Simulation summary

| compound | space group | case | theory | result | measured |
|---|---|---|---|---|---|
| EuBiW2O9 | Pnma | - | B3LYP | calculated Eg^dir 2.69 eV | - |
| α-ZrPt | - | - | rev-vdW-DF2 | average volume per atom 19.1 Å3/atom | ZrPt (Pm-3m): volume 18.13 Å³/atom (diffraction) |
| tin niobate (SnNb2O6) | C2/c | - | r2SCAN meta-GGA | unit-cell parameter a 17.175 Å; b 4.894 Å; cell length c 5.587 Å; lattice parameter β 91.39 ° | SnNb2O6 (C2/c): a = 17.12 Å (film, 20 nm, X-ray diffraction, on the paper's own axes) |
| orthorhombic zinc monoantimonide | Pbca | - | HSE06 hybrid DFT | formation energy from the elements -0.10 eV atom⁻¹ | formation enthalpy -14 kJ/mol, or -0.07 eV/atom (orthorhombic Pbca) |
| rock-salt CsH | Fm-3m | - | BEEF-vdW | formation energy from the elements -0.22 eV atom⁻¹ | formation enthalpy -54.19 kJ/mol (powder, 298.15 K, National Bureau of Standards evaluation of thermochemical measurements) |
| palladium (Pd) | Fm-3m | - | vdW-DF2 | m_spin(Pd) 0.35 μB | - |
| spinel zinc thiochromite | - | - | DFT (PBE) | m_spin(Cr) 2.61 μB | - |
| potassium chromate (K2CrO4) | Pnma | - | rev-vdW-DF2 | unit-cell parameter a 7.641 Å; b 5.868 Å; cell length c 10.346 Å | a = 7.663, b = 5.922, c = 10.388 Å (diffraction, on the paper's own axes) |
| perovskite KCoF3 | Pm-3m | - | revPBE+D3 | highest Γ phonon frequency (with NAC) 464 1/cm | - |
| Cr2AlC MAX phase | P63/mmc | - | LAK | longitudinal acoustic velocity (vL) 7.60 km/s; transverse acoustic velocity 4.83 km/s; Debye temperature θD 694 K | longitudinal speed of sound 7550 m/s (211 MAX phase), transverse speed of sound 4.45 km/s (polycrystal, ultrasonic speeds of sound), Debye temperature 648 K (211 MAX phase, calorimetric) |
| rhombohedral Bi2Se3 | R-3m | - | revPBE+D3 | unit-cell parameter a 4.120 Å; cell length c 28.137 Å | a = 4.127, c = 28.635 Å (rhombohedral, quintuple-layer structure, single crystal, hexagonal setting, X-ray diffraction) |
| wurtzite CdS | P63mc | on the r2SCAN+rVV10 structure | PBE0 | calculated Eg^dir 2.87 eV | band gap 2.42 eV (wurtzite, at Γ) |
| strontianite (strontium carbonate) | Pnma | - | HSE06+D3 | calculated band gap 6.49 eV | - |
| rock-salt zirconium carbide | Fm-3m | - | PBEsol, Reuss's bound at 300 K, on the crystal relaxed again in that | bulk modulus K 230 GPa | bulk modulus 223.1 GPa (rock salt, single crystal, from stiffness constants) |
| half-Heusler yttrium platinum antimonide | - | - | DFT (PBEsol) | calculated Eg^dir 0.35 eV | band gap 0.16 eV (high-temperature resistivity) |
| FeB-type lanthanum monosilicide | Pnma | - | revPBE | formation energy from the elements -0.73 eV atom⁻¹ | formation enthalpy -130 kJ/mol (298 K) |
| GdC2 | I4/mmm | - | BEEF-vdW | m_spin(Gd) 6.82 μB | - |
| Gd4GaSbS9 | Aea2 | - | BLYP | average volume per atom 24.5 Å3/atom | volume 22.16 Å³/atom (293 K, diffraction) |
| PrAlO3 | R-3c | - | B3LYP | stiffness matrix element C33 408 GPa; stiffness matrix element C44 117 GPa; stiffness matrix element C66 118 GPa | - |
| BaDy2CuO5 | Pnma | - | DFT (PBE) | unit-cell parameter a 12.233 Å; b 5.696 Å; cell length c 7.236 Å | a = 12.206, b = 5.673, c = 7.136 Å (diffraction, on the paper's own axes) |
| cotunnite-type PbBr2 | Pnma | - | HSE06 hybrid DFT | unit-cell parameter a 8.224 Å; b 4.705 Å; cell length c 10.043 Å | a = 8.068, b = 4.767, c = 9.466 Å (diffraction, on the paper's own axes) |
| L21 Pd2ZrSn | - | - | DFT-LDA | average volume per atom 17.1 Å3/atom | - |
| eta-AuSn4 | Ccce | - | HSEsol | unit-cell parameter a 6.514 Å; b 11.669 Å; cell length c 6.469 Å | a = 6.547, b = 11.757, c = 6.496 Å (X-ray diffraction, on the paper's own axes) |
| L21 Pd2ZrIn | - | - | r2SCAN+D4 | unit-cell parameter a 6.565 Å | a = 6.536 Å (polycrystal, powder XRD) |